DFT results

ScSbSe2Te (#160), bromine replacing selenium (Br(Se)) (6-fold site), 1 of 14 replaced by MACE-MPA-0+D3(BJ) (machine-learned potential) → substitutional energy 0.09 eV
Zr-Nb compound ZrNb2 (#69), (010) surface, 19.7 Å slab by PBE → mean nearest-neighbor separation 2.821 Å, film thickness (nucleus to nucleus) 17.47 Å, minimum atomic pair distance r_min 2.719 Å
GaAl2Sb3 (gallium aluminum antimonide) (#119), silicon replacing antimony (Si(Sb)) (next to 4 Al), 1 of 15 replaced by SevenNet-0+D3(BJ) (machine-learned potential) → substitutional energy 0.68 eV
Zr2CN (#166), (11-20) surface, 9.8 Å slab by PBEsol → vacuum work function 3.15 eV
rock-salt CaS (Fm-3m), (001) surface, 8.5 Å film by PBEsol → ionization potential 4.83 eV
ZrRuN2 (R-3m), (11-20) surface, 9.9 Å film by r2SCAN+rVV10 → vacuum work function 4.05 eV
β-PbO (Pbcm) by r2SCAN+rVV10 → calculated band gap 2.30 eV; vs experimental value: band gap 2.5 eV (orthorhombic beta)
disilicon dinitride oxide (#36) by LDA → calculated widest gap in the density of states around E_F 5.730 eV, calculated occupied-unoccupied gap 5.730 eV
Si2As3PO14 (P1) by r²SCAN (remark: doubtful: it includes the strain energy of another functional's geometry) → formation energy referenced to the P21/c phases of SiP2O7 and SiAs2O7 7.126 meV atom⁻¹
Na3PN2O6 (#44), (010) surface, 15.7 Å slab by revPBE → ionization potential 4.95 eV
Al4PAs2Sb (P-42m), Ge substituting for P, 1 in 4 by rSCAN (remark: doubtful: it includes the strain energy of another functional's geometry) → substitutional energy 2.05 eV
YTh3N4 (Pm-3m) by r²SCAN → calculated band gap 0.00 eV
HfWN2 (P-6m2), neutral Hf-on-W antisite, 36-atom cell by PBE → N(E) within ~0.4 eV of E_F 0.155 states/eV per atom
Ti-Ta-Al compound TiTaAl4 (#38), neutral aluminum vacancy (V(Al)) (site 2 of 4), 36-site supercell, all Δμ = 0 relative to the elemental phases by PET-OMat-S (machine-learned potential) → formation energy E_f 1.47 eV
SnGe2S3 (#156), (11-20) surface, 5.8 Å slab by PBEsol → calculated band gap 0.46 eV
ordered Hf0.5Ti0.5MoO4 (#10) by PBE → N(E) within ~0.4 eV of E_F 0.411 states/eV per atom, spin polarisation in the vicinity of the Fermi level 75.31 %, largest single-site spin moment (m_max) 1.517 Bohr magnetons
BiSbTe3 (#160), isolated sheet, 2L by PBE+D3(BJ) (remark: doubtful) → ionization potential 4.83 eV
potassium hexafluoroplatinate(IV) (#164) by PET-MAD-S 1.6 (machine-learned potential) → atomic volume 14.6 Å3/atom; vs experimental value: volume 14.81 Å³/atom (diffraction)
gallium selenide, zinc replacing gallium (Zn(Ga)) in a sheet, 1 of 18 replaced by LDA (remark: doubtful: it includes the strain energy of another functional's geometry) → substitutional energy 0.94 eV
indium(III) telluride (#8) by PBEsol → lattice parameter a 7.546 Å, b 13.05 Å, lattice parameter c 4.362 Å, density 5.803 g/cm3, mean nearest-neighbor separation 2.773 Å, average distance d_avg from Te to the 2 nearest atoms 2.805 Å; vs experimental value: In2Te3 (sphalerite, F-43m): density 5.8 g/cm³ (high-temperature form)
ordered AlP0.5As0.25Sb0.25 (#8), (010) surface, 8.1 Å slab by HSE06@PBE → electron affinity (EA) 3.94 eV
BaPbZr2O6 (barium lead zirconium oxide) (#25), neutral oxygen vacancy (V(O)) (2-fold site), periodic cell with 30 atoms by HSE06@PBE → calculated widest gap in the density of states around E_F 2.085 eV, calculated occupied-unoccupied gap 1.459 eV
gamma-InSe (R3m), sheet, 1 layer by PBE+D3(BJ) → mean nearest-neighbor separation 2.663 Å, separation of the outermost nuclei along the surface normal 5.390 Å, lattice parameter a 4.027 Å
TlSbPBr (R3m), (11-20) surface, 4.0 Å film by LDA → ionization potential 4.89 eV